Simulation summary

According to BEEF-vdW, In2S2Se in Imm2 has a lowest optical phonon frequency at Γ (imaginary shown as negative) of 23.17 cm⁻¹.
At the hybrid DFT (HSE06) level, Ga6P2As3Sb in P-4m2 ((001) in-plane biaxial strain of +3%, no out-of-plane cell relaxation) shows a calculated minimum vertical band gap of 0.868 eV, an E_strain of 20.22 meV atom⁻¹ and an average in-plane normal stress (+ tensile, − compressive) of 4.400 GPa.
At the PBEsol+SOC level, cadmium(II) selenide (CdSe) in Fm-3m (biaxial ε∥ = -1.2%, (110) plane) shows a mean density of states in a window of roughly ±0.2 eV centred on EF of 0.309 states/eV per atom and an average Fermi velocity of 3.960 10⁵ m/s.
At the DFT (LDA) level, GePb5C2 in Pmm2 shows a cell volume per atom of 24.7 Å^3/atom.
At the DFT (LDA) level, Zn2MnI6 in P-31m shows a maximum local spin moment of 4.245 μB.
At the r2SCAN+SOC level, KNa4I5 in R-3m shows a cell volume per atom of 35.8 Å^3/atom.
As measured, Ba2LaRuO6 (P-1) has an ordered moment of 1.96 μB (powder, for Ru, neutron diffraction). At the r2SCAN+rVV10 level, Ba2LaRuO6 in P-1 (remark: not the ground state) shows a maximum local spin moment of 1.812 μB.
As measured, unstrained PbO (P4/nmm) has a smallest direct gap of 2.84 eV (300 K, optical absorption). At the hybrid DFT (HSE06) level, massicot (plumbous oxide) (biaxial ε∥ = -0.5%, (100) plane) shows a calculated minimum vertical band gap of 3.258 eV.
At the optPBE-vdW level, BaCdO2 in P3_121 shows a formation energy per atom of -2.00 eV per atom.
According to DFT-PBEsol, Sc2AsSe in P4/mmm has a lowest optical phonon frequency at Γ (imaginary shown as negative) of 95.33 cm⁻¹, a phonon-limited in-plane resistivity ρab at 300 K of 20.35 μΩ-cm, a phonon-limited resistivity along the c axis at 300 K of 17.71 μΩ-cm, an electron-phonon coupling strength λ of 0.306 and an electron mean free path λ (300 K) of 7.967 nm.
At the hybrid DFT (HSE06) level, Sr2HfPtO6 in C2/m (+1.5% biaxial strain in the (001) plane) shows a calculated band gap Eg of 3.40 eV.
At the hybrid DFT (HSE06) level, CdCoCu4O6 in Pmm2 (remark: not the ground state; doubtful) shows a maximum local spin moment of 2.682 μB.
At the optB88-vdW level, Ca2Ir3As in R-3m shows a mean density of states in a window of roughly ±0.2 eV centred on EF of 0.521 states/eV per atom.
According to HISS, Ga8N5P3 in P3m1 has a cell volume per atom of 14.1 Å^3/atom.
At the DFT-PBEsol level, MoPdZn2 in P4/mmm shows a directionally averaged resistivity–mean free path product of 8.704 10⁻¹⁶ Ω m², a ρ0λ within the basal plane of 8.417 10⁻¹⁶ Ω m², a ρλ along the c-axis of 9.343 10⁻¹⁶ Ω m², a Poisson's ratio (Hill) of 0.349, a longitudinal wave velocity of the polycrystalline aggregate of 5.170 km s⁻¹ and a speed of sound (shear waves, polycrystal) of 2.493 km s⁻¹.
At the hybrid DFT (HSE06) level, BNbO4 in F-43m (biaxial ε∥ = +1%, (001) plane) shows a calculated minimum vertical band gap of 6.193 eV.